Computed values

r²SCAN predicts that YCrB4 (Pbam) has a free path beyond which half of the heat is carried at 300 K by the Boltzmann equation in r2SCAN of 264.8 nm and a share of the heat-carrying phonons' scattering that is by four-phonon collisions at 300 K by the Boltzmann equation in r2SCAN of 1.0 %. r²SCAN predicts that Mo2B3 (Cmcm) has a shear modulus of 178 GPa and a Young's modulus of 451 GPa. r²SCAN predicts that Sr2PrSbO6(100) (Fm-3m) (remark: perhaps lowered by a distortion) has a surface energy of 1.03 J/m². r2SCAN+U predicts that BaCu3O4 (Cmmm) (remark: without scattering by spins) has a lattice thermal conductivity along a at 300 K by the Boltzmann equation in r2SCAN+U of 7.05 W/(m K), a lattice thermal conductivity along b at 300 K by the Boltzmann equation in r2SCAN+U of 6.73 W/(m K), a lattice thermal conductivity along c at 300 K by the Boltzmann equation in r2SCAN+U of 2.82 W/(m K), a lattice thermal conductivity in its best direction at 300 K by the Boltzmann equation in r2SCAN+U of 7.05 W/(m K) and a mean lattice thermal conductivity with one isotope of each element at 300 K by the Boltzmann equation in r2SCAN+U of 5.57 W/(m K). r2SCAN+rVV10 predicts that Li2YSi2 (I4/mmm) has a width of the hyperbolic range of photon energy of 0.00 eV, a chroma C* of 4, a lightness L* of 71, a redness a* of -3, a yellowness b* of -2 and a least plasma energy over polarisations of 3.19 eV. r2SCAN+DMFT at 600 K with a fixed double counting, paramagnetic, with an assumed rate for phonons predicts that MnPd7 (Fm-3m) (remark: with mostly assumed scattering) has a resistivity at 600 K by DMFT of 23 μΩ cm and a Seebeck coefficient at 600 K by DMFT of -29.3 μV/K. AMSET without the carriers' screening of phonons (r2SCAN's bands fitted to HSE06's, with spin-orbit coupling) gives SrIn2N2 (R-3m) a share of polar phonons in the pure crystal's scattering of holes at 300 K of 92 %, a ratio of the best axis's peak power factor with holes at 300 K by AMSET to the worst axis's at that doping of 10.9, a peak power factor with holes at 300 K by AMSET along the best axis of 23.9 μW/(cm K²), a conductivity with 10¹⁹ holes per cm³ at 300 K by AMSET of 138 S/cm and a mobility with 10¹⁹ holes per cm³ at 300 K by AMSET of 86 cm²/(V s). HSE06 gives CdI2-type silicon(IV) sulfide (P-3m1) a calculated band gap of 2.22 eV. Measurements on Rb6Si10O23 (Amm2) find a volume of 15.73 Å³/atom (diffraction). r²SCAN predicts that Rb6Si10O23 (Amm2) has a volume of 15.8 Å³ per atom. anisotropic Eliashberg theory in r2SCAN gives Ti4TaN5 (I4/m) a superconducting temperature by anisotropic Eliashberg theory in r2SCAN of 15.2 K. r2SCAN, of the electrons alone, at long wavelengths gives In2TeS2 (I41md) a birefringence of 0.063 and a refractive index of 2.350. r2SCAN, for the best-conducting or the mean polarisation predicts that La3Mg7Ir4 (C2/m) (remark: above a zero of ε1 at 1.58 eV that is too damped to count) has an energy of the lowest plasmon for the best-conducting or the mean polarisation of 12.86 eV. HSE06 gives Ba2SnTe3 (C2/c) a calculated band gap of 2.21 eV. r²SCAN predicts that Sc2Al (P63/mmc) has a bulk modulus of 74 GPa. r²SCAN predicts that SrVS3 (Cmc21) has a formation energy of -1.54 eV per atom. HSE06 predicts that KLiSi2O5 (P21) has a calculated least direct gap of 6.72 eV. HSE06 predicts that Li5BiS4 (P2/m) has a calculated band gap of 2.85 eV. Boltzmann equation in r2SCAN+U+rVV10 predicts that CoMoTeO6 (P21212) has a share of the lattice thermal conductivity that is tunnelling between modes at 300 K by the Boltzmann equation in r2SCAN+U of 16.00 % and a mean width of the phonons, as a share of their frequency, in r2SCAN+U with dispersion forces at 300 K of 3.0 %. r²SCAN gives NiGa2Se4 (P-3m1) a shear modulus of 18 GPa and a Young's modulus of 44 GPa. HSE06 predicts that RbSr(CO3)F (P-6m2) has a calculated least direct gap of 5.98 eV. DD-RSH-CAM with spin-orbit coupling predicts that InAsF6 (R-3) has a calculated excess of the least direct gap over the band gap by DD-RSH-CAM of 0.23 eV. Boltzmann equation in r2SCAN+rVV10 gives CaAs2P (P-1) (temperature: 300) (remark: without scattering by electrons) a mean lattice thermal conductivity in r2SCAN with dispersion forces at 300 K of 3.13 W/(m K), a lattice thermal conductivity in its worst direction at 300 K by the Boltzmann equation in r2SCAN of 2.10 W/(m K) and a ratio of the best direction's lattice thermal conductivity to the worst's at 300 K by the Boltzmann equation in r2SCAN of 2.27. r²SCAN predicts that TiAl4C4(0001) (P-3m1) has a surface energy of 1.16 J/m². r²SCAN gives the (110) surface of Zr2CO (C2/c) a surface energy of 1.60 J/m².